Experimentally, BaMoO4 (I41/a) has a highest zone-centre phonon of 892 cm⁻¹ (spontaneous Raman). B3LYP gives scheelite-type BaMoO$_4$ [I4$_1$/a, #88] (remark: without LO-TO splitting) a highest zone-center phonon of 912 cm⁻¹.